Simulation summary

Experiment gives unstrained ZnO (P63mc) a highest zone-centre phonon of 551.7 cm⁻¹ (single crystal, 10 K, inelastic neutron scattering). Within PBE, B1 zinc oxide (+4.5% shear strain between [110] and [001]) (remark: without LO-TO splitting) is found to have a maximum zone-center phonon frequency (no LO-TO splitting) of 216 cm-1. Within PET-OMAD-S (machine-learned potential), ordered In₀.₂₅Ga₀.₃₇₅Al₀.₃₇₅N in No. 6 (remark: without LO-TO splitting) is found to have a maximum zone-center phonon frequency (no LO-TO splitting) of 781 cm-1. Within PBEsol, TiNbN₂ in No. 25 (remark: without LO-TO splitting) is found to have a maximum zone-center phonon frequency (no LO-TO splitting) of 581 cm-1. Within PBE, HfZrGe2O8 in I-4 (remark: without LO-TO splitting) is found to have a maximum zone-center phonon frequency (no LO-TO splitting) of 745 cm-1. Within LDA, ordered Hg₀.₅Zn₀.₅S in No. 160 (remark: without LO-TO splitting) is found to have a maximum zone-center phonon frequency (no LO-TO splitting) of 341 cm-1. Measurements on unstrained Bi2Te2Se (R-3m) find a highest zone-centre phonon of 154.7 cm⁻¹ (4 K, Raman scattering). Within GFN1-xTB (tight binding), Bi₂Te₂Se in No. 166 (-4.5% biaxial strain in the (0001) plane) (remark: without LO-TO splitting) is found to have a maximum zone-center phonon frequency (no LO-TO splitting) of 190 cm-1. CdHgZnS₃ in No. 156 was studied in PET-OMat-S (machine-learned potential) (remark: without LO-TO splitting), where its maximum zone-center phonon frequency (no LO-TO splitting) equals 305 cm-1. Within PBE, TiSnO4 in I-4m2 (remark: without LO-TO splitting) is found to have a maximum zone-center phonon frequency (no LO-TO splitting) of 733 cm-1. Nb4WSi5 in R-3m was studied in PET-MAD-S 1.6 (machine-learned potential) (remark: without LO-TO splitting), where its maximum zone-center phonon frequency (no LO-TO splitting) equals 382 cm-1. Ba₂SrSO₆ in No. 225 was studied in PET-MAD-S 1.6 (machine-learned potential) (remark: without LO-TO splitting), where its maximum zone-center phonon frequency (no LO-TO splitting) equals 756 cm-1. Within EAM (force field), L10 NiCu in P4/mmm (-2.4% biaxial strain in the (001) plane) (remark: without LO-TO splitting) is found to have a maximum zone-center phonon frequency (no LO-TO splitting) of 278 cm-1. Measurements on unstrained BaO2 (I4/mmm) find a highest zone-centre phonon of 843 cm⁻¹ (powder, Raman). tetragonal BaO2 in I4/mmm (+2% uniaxial strain along [100]) was studied in PBEsol (remark: without LO-TO splitting), where its maximum zone-center phonon frequency (no LO-TO splitting) equals 920 cm-1.